Compound; Space group; expt.; Method; Volume [Å3/atom]
Ta8Co; I4/mmm; -; r²SCAN; 17
K4CaNp3O12; Im-3m; -; r2SCAN+U; 16
K2SiSeS2; C2/m; -; r2SCAN+rVV10; 28
BaPuPt2As2; P-3m1; -; r²SCAN; 23
Ca2Ir4ZnGe3; P-4m2; -; r²SCAN; 18
Tl2NiMn2O6; R-3; -; r2SCAN+U+rVV10; 15
CeRu2B2; Fddd; CeRu2B2 (F222): volume 14.73 Å³/atom (diffraction); r²SCAN; 15
rhodium germanide (RhGe); P2_1/c; RhGe (Pnma): volume 15.01 Å³/atom (diffraction); r²SCAN; 15
Fr2AgCuF6; I4/mmm; -; r²SCAN; 17
Co7Ir; Fm-3m; -; r²SCAN; 12
NpPuBr5; P2_1/m; -; r2SCAN+rVV10; 31
FrPO2N2H4; P4_32_12; -; r²SCAN; 13
Hg2InBi5; Cm; -; r2SCAN+rVV10; 30
BaSrPd4In2; P-6m2; -; r²SCAN; 25
LaYNpO6; P-31c; -; r²SCAN; 16
Ba2AsTe5; Cm; -; r2SCAN+rVV10; 37
Ni2I3Cl; C2/m; -; r2SCAN+U+rVV10; 28
Y2NpO6; Immm; -; r²SCAN; 12
C14H17N3O3; P-1; -; r2SCAN+rVV10; 8
Cs5SiP3; Pnma; volume 36.51 Å³/atom (diffraction); r2SCAN+rVV10; 36
Pt3AgAu2; P-3m1; -; r²SCAN; 16
La3Rh2CuIn3; P-62m; -; r²SCAN; 23
EuUO3; Pnma; -; r2SCAN+U; 16
Nb4W5Mo; P4/mmm; -; r²SCAN; 17